## GeSi₂Se₆ (C2/c, #15)
r2SCAN meta-GGA results
shear modulus: 16 GPa
modulus of elasticity: 39 GPa

## CuTe2 (C2/m)
r2SCAN+rVV10 results
shear modulus: 25 GPa
modulus of elasticity: 65 GPa

## gupeiite (triiron silicide)
r2SCAN meta-GGA results
shear modulus: 49 GPa
modulus of elasticity: 136 GPa
lab value: shear modulus 88 GPa (experimental value quoted from Rausch and Kayser), Young's modulus 200 GPa (polycrystal, 293 K, flexural resonance)

## Nb₂Se₂S (P2₁/m, #11)
r2SCAN meta-GGA results
shear modulus: 43 GPa
modulus of elasticity: 108 GPa

## AuInTe2 (I-42m)
r2SCAN+rVV10 results
shear modulus: 9 GPa
modulus of elasticity: 24 GPa

## Na3Cu(CO3)(PO4) (P21/m)
r2SCAN+U results
shear modulus: 16 GPa
modulus of elasticity: 44 GPa

## Ta₃CoS₆ (P6₃22, #182)
r2SCAN meta-GGA results
shear modulus: 66 GPa
modulus of elasticity: 159 GPa

## Zn₂AgBO₄ (I4̄2m, #121)
r2SCAN meta-GGA results
shear modulus: 49 GPa
modulus of elasticity: 133 GPa